Calculated properties

Q: What does HSE give for CoGa3O6 [P-6m2]?
A: The calculated bandgap energy is 2.5 eV.

Task: estimate the HSE result for Zn₅Al₆SiO₁₆ [P2/m, No. 10].
Answer: calculated bandgap energy 5.0 eV

Task: estimate the r2SCANh result for LAO (LaAlO₃) [P1̄, No. 2].
Answer: calculated bandgap energy 5.1 eV
Experimentally, LaAlO3 (R-3c) has a band gap of 5.6 eV (single crystal, optical measurement).

Task: estimate the HSE result for YScB₂O₆ [P1̄, No. 2].
Answer: calculated bandgap energy 6.3 eV

Q: What does r2SCAN+rVV10 give for aluminium selenide (Al₂Se₃) [R3m, No. 160]?
A: The calculated bandgap energy is 2.2 eV.
When Al2Se3 (α) is measured, the band gap is 3.1 eV.

Q: What does GW (G0W0@r2SCAN) give for CsBaBi [Pnma, No. 62] (start: r²SCAN)?
A: The calculated bandgap energy is 1.7 eV.

Q: What does r2SCAN+rVV10 give for As₂TeS₂ [P2₁/c, No. 14]?
A: The calculated bandgap energy is 1.6 eV.

Q: What does r²SCAN give for Cu₄HfO₄ [P4/mmm, No. 123]?
A: The calculated bandgap energy is 0.0 eV.

Task: estimate the HSE result for LiSc₂O₃ [Cmcm, No. 63].
Answer: calculated bandgap energy 0.0 eV

Q: What does HSE give for La₃YO₆ [C2/m, No. 12]?
A: The calculated bandgap energy is 5.0 eV.

Task: estimate the HSE result for NaGdCr4S8 [Pmn21].
Answer: calculated bandgap energy 1.2 eV

Q: What does HSE give for ThCuAsSe [P3̄m1, No. 164]?
A: The calculated bandgap energy is 1.4 eV.

Q: What does HSE give for RbBaNbO₄ [P4/nmm, No. 129]?
A: The calculated bandgap energy is 2.9 eV.

Q: What does r2SCAN+rVV10 give for ScC₃N₅ [P1, No. 1]?
A: The calculated bandgap energy is 0.0 eV.

Q: What does HSE give for Ba₃Sr₁₃Al₈Ru₈O₄₈ [R3m, No. 160]?
A: The calculated bandgap energy is 1.9 eV.

Task: estimate the r²SCAN result for LiMnGe [F-43m].
Answer: calculated bandgap energy 0.0 eV